| crystal | space group | case | measured | theory | remark | result |
|---|---|---|---|---|---|---|
| ordered Cd0.25Hg0.75Br2 | P-42m, no. 111 | - | - | PBE+D3(BJ) | - | density 5.641 g/cm^3; mean nearest-neighbour (NN) spacing 2.652 Å; unit-cell parameter a 5.912 Å; c-axis lattice parameter 11.40 Å; ⟨d⟩ from the Br site to its 2 NNs 2.658 Å |
| TeO2 | - | two-dimensional (2D) nanosheet | - | PBEsol+SOC | - | reciprocal of the direction-averaged inverse hole effective mass 0.622 m_0 |
| Al-Cu compound AlCu | P-6m2, no. 187 | ε_[1-100] = +1%, uniaxial | - | PBEsol | - | electronic density of states near the Fermi level (within about 0.2 eV) 0.247 states/eV per atom; mean Fermi velocity ⟨vF⟩ 8.249 10⁵ m/s; strain energy 0.168 meV per atom; uniaxial stress σ (positive in tension) 0.821 GPa |
| zirconium molybdenum niobium nitride (ZrMo2NbN4) | Cmmm, no. 65 | at the lattice parameters of ZrTi2NbN4 | - | PBEsol | - | electronic density of states near the Fermi level (within about 0.2 eV) 0.577 states/eV per atom |
| rock-salt ScS | - | - | - | LDA | without LO-TO splitting | maximum zone-center phonon frequency (no LO-TO splitting) 336 cm⁻¹ |
| FeSi-type RuSi | P213, no. 198 | - | band gap 0.26 eV (electrical transport) | PW91 | - | calculated smallest valence-to-conduction band gap at the same k-point 0.313 eV |
| barium zirconium tin oxide (Ba2ZrSnO6) | Cmmm, no. 65 | at the lattice parameters of Pb2ZrSnO6 | unstrained BaZr0.5Sn0.5O3 (alloy, Pm-3m): band gap 4.2 eV (UV-vis diffuse reflectance at room temperature) | HSE06@PBE | - | calculated smallest valence-to-conduction band gap at the same k-point 5.646 eV |
| cubic CaTiO3 | Pm-3m, no. 221 | (001) plane strained biaxially by +2% | unstrained CaTiO3 (orthorhombic perovskite, Pnma): smallest direct gap 3.5 eV (Gamma-Gamma, approximate) | GW (G0W0 from PBE) | - | calculated smallest valence-to-conduction band gap at the same k-point 3.655 eV |
| In2NAs | R3m | -1% uniaxial strain along [0001] | - | r2SCAN | - | electronic density of states near the Fermi level (within about 0.2 eV) 0.112 states/eV per atom; strain energy 0.863 meV per atom; uniaxial stress σ (positive in tension) -1.307 GPa |
| ordered GeS0.5Te0.5 | Cm, no. 8 | -3% biaxial strain in (100), no Poisson relaxation | - | PBE | - | reciprocal of the direction-averaged inverse hole effective mass 0.259 m_0; strain energy 16.86 meV per atom; mean in-plane stress σ∥ (positive = tensile) -3.822 GPa |
| Fe-Pt-Ni compound Fe2PtNi | Pmmm, no. 47 | (010) plane strained biaxially by +1.5% | - | PBEsol | - | unit-cell parameter a 2.649 Å; b-axis length 3.558 Å; c-axis lattice parameter 5.225 Å; density 12.32 g/cm^3; mean nearest-neighbour (NN) spacing 2.497 Å; shortest Pt–neighbor distance in the first coordination shell 2.613 Å |
| Y-Co-Ga compound YCoGa5 | P4/mmm, no. 123 | - | - | PBEsol | - | minimum optical phonon frequency ω_min at the Γ point (imaginary modes negative) 84.95 cm⁻¹ |
| GeSSe | - | two-dimensional (2D) nanosheet | - | PBEsol | doubtful: the gap is so narrow that the bands may be crossed or inverted | calculated smallest valence-to-conduction band gap at the same k-point 0.677 eV |
| potassium tantalum niobium oxide (K2TaNbO6) | P4/mmm, no. 123 | - | - | PBE | - | ΔEf -2.59 eV/atom |
| yttrium scandium indium nitride (Y6ScInN8) | P2/m, no. 10 | - | - | LAK | - | effective mass of electrons 0.30 m_0 |
| cinnabar-type HgSe | P3121, no. 152 | (10-10) plane strained biaxially by +4.5% | - | PBEsol | - | strain energy 13.30 meV per atom; mean in-plane stress σ∥ (positive = tensile) 1.621 GPa |